Calculated properties

Formula & Symmetry & Case & expt. & Theory & Remark & Result \\
\hline
BaSrRu2O6 & Imm2 & -1% biaxial strain in the (001) plane & - & HSE06 & - & calculated band gap 0.00 eV \\
Ga₂PSb & #160 & - & - & PBEsol & - & heat of formation -0.18 eV/atom \\
CuCo₂O₂S₂ & #74 & -0.5% uniaxial deformation along [001] & - & PBEsol & - & average volume per atom 11.5 Å³ per atom \\
gamma-TiCu & - & - & volume 14.22 Å³/atom (diffraction) & r²SCAN & - & average volume per atom 14.1 Å³ per atom \\
wurtzite AlN & P63mc & at 6 GPa & AlN (F-43m): highest zone-centre phonon 646 cm⁻¹ (film, infrared spectroscopic ellipsometry) & PBE & without LO-TO splitting & ω_max(Γ) 731 cm^-1 \\
Ni₅SiAs₃ & #15 & - & - & PBE & - & maximum atom-resolved spin moment 0.000 Bohr magnetons \\
Si3C & P-4m2 & - & - & PBE & without LO-TO splitting & ω_max(Γ) 609 cm^-1 \\
WMoSe₂Te₂ & #187 & - & - & LDA & - & harmonic mean of the directional hole effective masses 0.625 m_0 \\
PHF2 & P212121 & -0.75% biaxial strain in the (001) plane & - & r2SCAN+D3(BJ) & - & average volume per atom 12.0 Å³ per atom \\
Ni₃Sb & #166 & - & - & PBEsol & - & DOS within ~0.2 eV of EF 1.524 states/eV per atom; avg. Fermi velocity vF 1.768 10⁵ m/s; spin polarisation near the Fermi level -57.99 %; maximum atom-resolved spin moment 0.543 Bohr magnetons \\
Mo3TiN4 & R-3m & on the lattice of Zr3TiN4 & - & PBEsol & - & nearest-neighbor distance averaged over all atoms 2.208 angstrom; mean distance d_avg of the 6 nearest atoms from the Mo site 2.249 angstrom \\
Sc₃In₂N₅ & #139 & - & - & PET-OMat-S+D3(BJ) (machine-learned potential) & - & heat of formation -1.18 eV/atom \\